Ni3O8 [R-3] | GGA-PBEsol (remark: not the ground state) | shear sound speed (polycrystalline) 3.791 km s⁻¹ | Debye temperature from elastic constants 606.8 K
Ru3Rh2Al5 [P2/m] | HSE | formation energy per atom -1.10 eV/atom
GaIrTiSr [F-43m] | SCAN | volume 17.7 Å³ per atom
Ga2Mo2LaC [P4/mmm] | HSE12s | B0 159 GPa
TiTa3CN3 [Pm] | r²SCAN | average DOS within approximately ±0.2 eV of the Fermi level 0.531 states/eV per atom
Cd2Mg2SeTe3 [Fmm2] | GGA-PBEsol | computed band gap 1.34 eV
SnAg2Cu2Sb [P4mm] | MACE-MPA-0 (machine-learned potential) | G_VRH 20.27 GPa | Hill Young's modulus EH 55.77 GPa | c11 88.39 GPa | c12 65.20 GPa | c13 63.33 GPa | c33 118.4 GPa
Cu5Au [C2/m] | WC | average DOS within approximately ±0.2 eV of the Fermi level 0.293 states/eV per atom
orthorhombic perovskite TiBaO3, +2.25% shear strain between [100] and [001] | GGA-PBEsol | lowest optical phonon frequency at Γ (imaginary shown as negative) 160.5 cm^-1 | direction-averaged optical dielectric constant 5.976 | directionally averaged long-wavelength refractive index 2.445; vs measured: unstrained TiBaO3 (orthorhombic, Amm2): refractive index 2.395 (at 589 nm, least principal value); unstrained TiBaO3 (tetragonal perovskite, P4mm): electronic permittivity 5.3 (single crystal, ellipsometry)
RuLaNaH6 [F-43m], +2.25% shear strain between [001] and [110] | r²SCAN | total (electronic + ionic) dielectric constant 11.9
BN [Fmm2], at 1.5 GPa | non-SCC DFTB+LJ (tight binding) | computed lowest direct band-gap energy E_dir 3.835 eV; vs measured: BN (hexagonal (layered), P63/mmc): smallest direct gap 6.42 eV (film, 300 K, photocurrent excitation spectroscopy)
Al2GaScN4 [R3m], +2.25% biaxial strain in the (0001) plane | PET-OMAD-S+D3(BJ) (machine-learned potential) | E_strain 13.16 meV/atom | avg. in-plane stress (+ = tension) 7.947 GPa